LiInSiO4 (Pnma): calculated and measured properties

Volume
- calculated, HSE: 11.05 Å³/atom
- calculated, r²SCAN: 11.03 Å³/atom
- calculated, r2SCAN+rVV10: 10.91 Å³/atom
- lab: 11.02 Å³/atom (293 K, diffraction)